C6H6BNO4 (P21/c): theory against experiment

Volume. Experiment gives 10.21 Å³/atom (150 K, diffraction). Calculations give 9.61 Å³/atom with r2SCAN+rVV10.